Computed values

Compound  Space group  System  Method  Remark  Result  observed
Co3 Fe3 Pt2  R-3m  -  PBEsol+DMFT  -  largest lasting moment of a d shell in the paramagnet 2.609 μB; largest instantaneous moment of a d shell 2.816 μB  -
Al1 Ga4 In2 P7  R3m  -  PET-OMAD-S (machine-learned potential)  -  bulk modulus 73 GPa  -
O3-LiCrO2  -  [0001] axis strained uniaxially by -0.8%  PBEsol  not the ground state  volume 8.6 Å³ per atom  unstrained LiCrO2 (R-3m): volume 8.76 Å³/atom (diffraction)
RhN2  Pnnm  +1.6% uniaxial strain along [010]  BLYP  -  density of states within about 0.2 eV of the Fermi level 0.536 states/eV per atom  -